* ZnCo2Hf2 [#127]: r²SCAN largest atomic moment 1.11 μB, magnetisation 0.00 T, size of the spin polarisation at Fermi level 0.00 %, lead of parallel spins over the best other order -8 meV per magnetic atom
* GaMnNi2 [#139]: r²SCAN largest atomic moment 3.63 μB, magnetisation 1.15 T, size of the spin polarisation at Fermi level 0.00 %, lead of parallel spins over the best other order 57 meV per magnetic atom [measured: GaMnNi2 (14M martensite): saturation magnetisation = 0.603 T (nominal composition); GaMnNi2 (tetragonal martensite): ordered moment = 2.83 μB (for Mn, extrapolated to 0 K by fit, polarised neutron scattering)]
* V2Gd2O7 [#2]: r2SCAN+U (remark: the magnetic order is undecided) largest atomic moment 6.85 μB, magnetisation 0.73 T, lead of parallel spins over the best other order 0.0 meV per magnetic atom
* InMn4Ti5 [#123]: r²SCAN (remark: the magnetic order is undecided) largest atomic moment 2.43 μB, magnetisation 0.17 T, size of the spin polarisation at Fermi level 52 %
* Al3VZr2 [#166]: r2SCAN-L largest atomic moment 1.77 μB, magnetisation 0.00 T, size of the spin polarisation at Fermi level 0.00 %, lead of parallel spins over the best other order -165 meV per magnetic atom
* Yb2O3 [Ia-3]: r²SCAN (remark: the magnetic order is undecided) largest atomic moment 0.92 μB, magnetisation 0.17 T, lead of parallel spins over the best other order -1 meV per magnetic atom [measured: ordered moment = 1.05 μB (for Yb, 1.25 K, site I)]
* KFeMo2O8 [P-3m1]: r2SCAN+U largest atomic moment 4.05 μB, magnetisation 0.00 T, lead of parallel spins over the best other order -1 meV per magnetic atom
* corundum-type Cr2O3: r²SCAN largest atomic moment 2.35 μB, magnetisation 0.00 T, lead of parallel spins over the best other order -72 meV per magnetic atom [measured: ordered moment = 2.48 μB (for Cr, by spherical neutron polarimetry)]
* VNdGe3 [#194]: r²SCAN (remark: 4f moments left out) largest atomic moment 1.53 μB, magnetisation 0.00 T, size of the spin polarisation at Fermi level 0.00 %, lead of parallel spins over the best other order -136 meV per magnetic atom
* FeMgGe2O6 [#15]: r2SCAN+U largest atomic moment 3.46 μB, magnetisation 0.00 T, lead of parallel spins over the best other order -2 meV per magnetic atom
* Mg14HgFeSi8O32 [P-1]: r2SCANh (remark: the magnetic order is undecided) largest atomic moment 3.48 μB, magnetisation 0.08 T
* Al7Fe5Th [#44]: r²SCAN largest atomic moment 2.66 μB, magnetisation 0.00 T, size of the spin polarisation at Fermi level 0.00 %, lead of parallel spins over the best other order -9 meV per magnetic atom
* CrMgLuS4 [#74]: r2SCAN+rVV10 largest atomic moment 2.79 μB, magnetisation 0.00 T, lead of parallel spins over the best other order -6 meV per magnetic atom
* VTi2O5 [#9]: r2SCAN+U largest atomic moment 1.91 μB, magnetisation 0.00 T, lead of parallel spins over the best other order -21 meV per magnetic atom
* Ga2Sm5Te2 [#64]: r²SCAN (remark: 4f moments left out) largest atomic moment 0.43 μB, magnetisation 0.14 T, size of the spin polarisation at Fermi level 56 %, lead of parallel spins over the best other order 5 meV per magnetic atom
* MnSrKO4 [#19]: r2SCAN+U (remark: the magnetic order is undecided) largest atomic moment 1.53 μB, magnetisation 0.22 T, lead of parallel spins over the best other order 0.0 meV per magnetic atom